Within evGW0@r2SCAN, PbFCl-type BiOBr (-4.5% (001) biaxial strain, out-of-plane dimension fixed) is found to have a calculated minimum direct energy gap of 4.529 eV and a median energy of optical excitations of 7.632 eV. When unstrained BiOBr (P4/nmm) is measured, the smallest direct gap is 3.0 eV (293 K, optical absorption). Within DFT (PBEsol), Sr2AuO2I [R-3m] is found to have a calculated minimum direct energy gap of 2.421 eV. Within DFT (r2SCAN), HgZn3S4 [P3m1] (+2% biaxial strain in the (0001) plane, other dimensions held) is found to have a calculated minimum direct energy gap of 1.232 eV. Within HSE06+D3(BJ), Ti4ZrSe10 [P-3m1] (remark: doubtful) is found to have a calculated minimum direct energy gap of 0.741 eV. CdSnO2 [Pmm2, no. 25] (pressurized to 4 GPa) was studied in DFT (r2SCAN), where its calculated minimum direct energy gap equals 0.884 eV. Within RS-DDH, Mg3TeSe2 [Immm] (-1% biaxial strain in the (010) plane) is found to have a calculated minimum direct energy gap of 1.680 eV. HgBe3S3Te [P3m1] was studied in WC, where its calculated minimum direct energy gap equals 0.519 eV. CaPb2Te3 [Immm, no. 71] (lattice fixed to that of CaSn2Te3) was studied in DFT (r2SCAN), where its calculated minimum direct energy gap equals 1.638 eV. Within hybrid DFT (HSE06), Ba3ZrTi2O9 [Amm2, no. 38] (+1% isotropic strain within the (001) plane) is found to have a calculated minimum direct energy gap of 3.661 eV. Within LAK, PtSi2O4 [P21/c, no. 14] is found to have a calculated minimum direct energy gap of 1.397 eV. Within HSEsol, ScHSSe [Cmc21, no. 36] (+3% (010) biaxial strain, out-of-plane dimension fixed) is found to have a calculated minimum direct energy gap of 2.453 eV and a median energy of optical excitations of 5.959 eV. Within HISS, La2Ni2O7 [Fd-3m, no. 227] is found to have a calculated minimum direct energy gap of 1.751 eV. ScHfNO2 [I212121, no. 24] was studied in hybrid DFT (HSE06), where its calculated minimum direct energy gap equals 4.040 eV and its hole effective mass (harmonic mean over directions) equals 0.885 m0. Within hybrid DFT (HSE06), Ge4H8N2S2 [C2/c, no. 15] is found to have a calculated minimum direct energy gap of 3.894 eV and a hole effective mass (harmonic mean over directions) of 2.296 m0. Bi3NbO7 [C2221, no. 20] (+2.4% (010) biaxial strain, out-of-plane dimension fixed) was studied in DD-RSH-CAM, where its calculated minimum direct energy gap equals 3.584 eV. BeHg3S2Se2 [R3m] (on the lattice of BeCd3S2Se2) was studied in DFT (r2SCAN) (remark: doubtful: the gap is so narrow that the bands may be crossed or inverted), where its calculated minimum direct energy gap equals 0.034 eV. SiCl4 [I-43m, no. 217] (pressurized to 1.5 GPa) was studied in DD-r2SCANH, where its calculated minimum direct energy gap equals 9.850 eV. Cs2AlGaC4O12 [P-1, no. 2] (under uniaxial strain of -2% in the [100] direction) was studied in hybrid DFT (HSE06), where its calculated minimum direct energy gap equals 6.236 eV and its median energy of optical excitations equals 14.85 eV. InGaAl5As7 [R3m, no. 160] was studied in r2SCAN+SOC, where its calculated minimum direct energy gap equals 1.048 eV. Within hybrid DFT (HSE06), Sc2In2P3F3 [C2, no. 5] is found to have a calculated minimum direct energy gap of 1.373 eV. Within M06-HF, Pb2Mg2SSe3 [P4mm, no. 99] (pressurized to 3 GPa) is found to have a calculated minimum direct energy gap of 5.968 eV. Within DFT (r2SCAN), InGaSSe [Pmn21, no. 31] (+2% (001) biaxial strain, out-of-plane dimension fixed) is found to have a calculated minimum direct energy gap of 1.815 eV. Ga2Al4P3Sb3 [P-4m2] (-3.6% biaxial strain in the (001) plane, other dimensions held) was studied in DFT (r2SCAN), where its calculated minimum direct energy gap equals 0.789 eV. Within hybrid DFT (HSE06), Ta2O5 [C2/m, no. 12] (under uniaxial strain of +0.8% in the [001] direction) is found to have a calculated minimum direct energy gap of 4.900 eV, a hole effective mass (harmonic mean over directions) of 1.252 m0, a ΔE vs. the undeformed cell of -0.052 meV per atom and a σ (uniaxial, tension positive) of 0.087 GPa. Measurements on unstrained Ta2O5 (Amm2) find a band gap of 4.0 eV (powder, diffuse reflectance).